Computed values

Sc6TeSe12 in R-3; DFT-r2SCAN; DOS within ~0.4 eV of EF 0.173 states/eV per atom
Al2SSe2 in Cc, -2% biaxial strain in the (010) plane; DFT-r2SCAN; volume 23.7 Å3/atom
ScTaP2 in R-3m; TM; DOS within ~0.2 eV of EF 0.354 states/eV per atom; mean Fermi velocity ⟨vF⟩ 5.405 10⁵ m/s
strontium nickelate (SrNiO3) in P63mc; PBEsol+DMFT; largest long-lived d-shell local moment in the paramagnetic state 0.000 μB; maximum equal-time d-shell moment 1.175 μB
ZrNi6Al in P4/mmm, at 4 GPa; DFT-HSE06; lowest zone-center optical phonon frequency (negative if imaginary) 145.5 1/cm
Ga3PAs2 in I-4m2, +2.4% (001) biaxial strain; PET-MAD-S 1.6+D3(BJ) (machine-learned potential); volume 22.1 Å3/atom
ZrRu4Si3 in P4/mmm, same cell size and shape as ZrRu4Al3; DFT-r2SCAN; average nearest-neighbor distance ⟨dNN⟩ 2.617 angstrom; average of the 8 shortest interatomic distances from the Si site 2.628 angstrom
Ga3AlAs3Sb in R3m; HISS; volume 23.9 Å3/atom
Pb4SSe2Te in P-4m2; DFT-HSE06; computed lowest direct band-gap energy E_dir 1.013 eV; orientationally averaged effective hole mass (harmonic average) 0.499 mₑ
ScFeO3 in Amm2; DFT-r2SCAN (remark: not the ground state); largest local spin magnetic moment μ_spin 3.892 μB [measured: ScFeO3 (R3c): ordered moment = 3.71 μB (for Fe, roughly, at 5 K)]
Na2HgSe2 in I4/mmm, -1.6% (001) biaxial strain; DFT-r2SCAN; average high-frequency dielectric constant 4.206; mean long-wavelength refractive index 2.051
AuCu2SiS4 in I-42m; PET-MAD-S 1.6 (machine-learned potential); lowest zone-center optical phonon frequency (negative if imaginary) 28.21 1/cm
GaNbO4 in F-43m, +1.5% uniaxial strain along [110], other dimensions held; N12; strain energy per atom 1.623 meV/atom; uniaxial stress σ (positive in tension) 1.777 GPa
Heusler MnCo2Sn; DFT-HSE06 (remark: doubtful; without LO-TO splitting); top zone-centre optical mode 226 1/cm
InTaF6 in R-3m; rSCAN (remark: doubtful: it includes the strain energy of another functional's geometry); formation energy per atom -3.12 eV/atom
2H-YCuO2, +0.8% (10-10) biaxial strain; PBE0; computed lowest direct band-gap energy E_dir 4.869 eV
HfTi2InB in P4/mmm; DFT-PBEsol; formation energy per atom -0.41 eV/atom
Pt8Ga in I4/mmm; PET-OMat-S (machine-learned potential); C44 67.87 GPa; νH 0.407; longitudinal wave speed cL in a polycrystal 3.854 km s⁻¹; polycrystalline transverse sound velocity 1.527 km s⁻¹; elastic Debye temperature θD 206.8 K
HgPbS in Pmn21; DFT-PBEsol; formation energy per atom -0.26 eV/atom
Sc3Se2S in Immm, +2% [001] uniaxial strain; DFT (LDA); volume 18.7 Å3/atom
1T-palladium diselenide, at 10 GPa; DFT-HSE06 (remark: without LO-TO splitting); top zone-centre optical mode 257 1/cm [measured: PdSe2 (orthorhombic puckered pentagonal layered, Pbca) at ambient pressure: highest zone-centre phonon = 271.5 cm⁻¹ (300 K, Raman)]
Mg2CdSn2Te5 in R3m; DFT-PBEsol (remark: doubtful); average high-frequency dielectric constant 9.421; mean long-wavelength refractive index 3.069
wolframite nickel tungsten oxide, +1.5% (100) biaxial strain; DFT-PBEsol (remark: not the ground state); largest local spin magnetic moment μ_spin 1.534 μB; strain energy per atom 4.127 meV/atom; mean in-plane stress σ∥ (positive = tensile) 4.238 GPa [measured: unstrained NiWO4 (P2/c): ordered moment = 2.25 μB (single crystal, for Ni, single-crystal neutron diffraction)]
RhAlI6 in C2; DD-RSH-CAM; computed band gap 2.78 eV